Computed values

crystal	symmetry	system	measured	functional	remark	volume per atom [A^3/atom]
Mg5CdO6	Amm2	-	-	PET-MAD-S 1.6+D3(BJ) (machine-learned potential)	-	11.7
PtNiMo2Ti8	I4/mmm, No. 139	+0.75% (100) biaxial strain	-	PET-OMAD-S (machine-learned potential)	-	15.3
Ga3V	I4/mmm, No. 139	-	-	HISS	-	14.1
ordered Ge0.75Si0.25	P3m1, No. 156	+1% (0001) biaxial strain	-	GFN1-xTB (tight binding)	-	24.1
WRuIrRh	Pmmm	-	-	SevenNet-0 (machine-learned potential)	-	14.6
CdBaO2	Pnma, No. 62	-	volume = 16.86 Å³/atom (diffraction)	PBEsol	-	16.5
FeSi-type AlPt	-	-	-	vdW-DF3-opt1	-	14.7
Al3BP4	Amm2, No. 38	-	-	GFN1-xTB (tight binding)	-	19.1
IrCuPt4	I422	-	-	r²SCAN	-	15.2
Sn2Co2Sr	I4/mmm, No. 139	-	-	PBEsol	-	20.4
ordered Hg0.5Cd0.5Se0.25Te0.75	Amm2, No. 38	-	-	PBEsol	-	32.8
Ca2ZnCd3Ga2Al2	C2	-	-	PBEsol	-	20.9
LiScI4	P2/m	-	-	optB88-vdW	-	35.1
AgLiSe	Pmn2_1, No. 31	-	-	vdW-DF-C09	-	20.1
Ge8SSe3Te4	R-3m	-	-	PET-MAD-S 1.6 (machine-learned potential)	-	24.2
GaNb5	P2/m, No. 10	-0.75% [100] uniaxial strain	-	PBEsol	doubtful: it relaxed to a cell whose proportions differ from the given one's by over 8%	17.0
ZnMg5Te6	P-31m, No. 162	+1% [0001] uniaxial strain	-	PBEsol	-	25.4
Sn5Se4Te	R-3m	-	-	HISS	-	28.0
LaCsTe2	R3m, No. 160	-	-	PET-OMat-S+D3(BJ) (machine-learned potential)	-	42.3
ordered Cd0.75Hg0.25SbAs0.5P0.5	Cm, No. 8	-	-	SOGGA	-	23.0
Ti2N	P-3m1	-	Ti2N (I41/amd): volume = 12.58 Å³/atom (diffraction)	PBEsol	-	12.1
CdTlFBr2	P2_1/m, No. 11	-0.5% (001) biaxial strain	-	r2SCAN+rVV10	-	26.7
Zr6Ti4ZnAg	I4/mmm	-	-	r²SCAN	-	20.0
CuLaBaS2Se	Cmcm, No. 63	-	-	PBEsol	-	25.6